Calculated properties

Compound & Symmetry & Case & Functional & Remark & Calculated band gap E_g [eV] & experiment \\
\hline
S4SnZn3 & #215 & - & DFT (LDA) & - & 0.2 & - \\
ZrSnTe4 & Imma & (110) surface, 11.2 Å film & hybrid DFT (HSE06) & - & 0.5 & - \\
PtRh3(0001) slab & #194 & 4.4 Å slab & WC & - & 0.0 & - \\
InAl5As6 & Pm & - & WC & - & 1.2 & - \\
bismuth sulphide(0001) slab & #167 & 9.3 Å slab & hybrid DFT (HSE06) & - & 1.8 & bulk Bi2S3 (Pnma): band gap 1.3 eV (298 K) \\
Ag2CaGeSi(100) slab & #107 & 4.3 Å slab & HSE03 & - & 0.0 & - \\
Nb4SiZn(101) slab & #124 & 5.9 Å slab & hybrid DFT (HSE06) & - & 0.0 & - \\
Cd2HgSe2Te(010) slab & #8 & 4.4 Å slab & DFT (r2SCAN) & - & 2.0 & - \\
TiNb2Mo3 & Cmm2 & (010) surface, 11.3 Å film & HSE03 & - & 0.0 & - \\
Ta3C2 & R-3m & (11-20) surface, 9.4 Å film & hybrid DFT (HSE06) & - & 0.0 & - \\
ScVB4 & P6/mmm & (11-20) surface, 6.0 Å film & DFT (r2SCAN) & - & 0.0 & - \\
columbium(001) slab & #66 & 21.6 Å slab & HSE12s+SOC & - & 0.0 & bulk Nb (phase not stated): band gap 0 eV (a metal, no gap) \\
GaRh4Sc2Zn & #123 & - & DFT (r2SCAN) & - & 0.0 & - \\
Ag4BaZn & #187 & - & hybrid DFT (HSE06) & - & 0.0 & - \\
Hf3Ir6ScY2 & #71 & - & HSE12s & - & 0.0 & - \\
LuPO4 & I41/a & (001) surface, 8.2 Å film & hybrid DFT (HSE06) & - & 6.6 & bulk LuPO4 (I41/amd): optical gap 8.6 eV (host exciton creation energy) \\
Ca3Mg4Sc(110) slab & #123 & 8.0 Å slab & DFT (PBEsol) & - & 0.0 & - \\
Li5CuO4 & C2/m & - & hybrid DFT (HSE06) & doubtful: two programs disagree under PBEsol & 2.6 & - \\
C6Ti5Zr(010) slab & #12 & 13.9 Å slab & r2SCAN+SOC & - & 0.0 & - \\
Fe4Pd5 & #139 & - & GAM & - & 0.0 & - \\
La4Sc & - & (110) film, ~8 Å slab cut parallel to {100} of the cubic parent structure, with Lu occupying the outermost La sites & hybrid DFT (HSE06) & - & 0.0 & - \\
AuTaW & - & (100) film, thickness of about 8 Å, with substitution of the outermost Au by Ag & DFT (r2SCAN) & - & 0.0 & - \\
O9Si2SnZn3 & #5 & - & PBEsol+D3 & - & 1.9 & - \\
Zn3S2Te & Imm2 & - & r2SCAN+SOC & - & 1.6 & - \\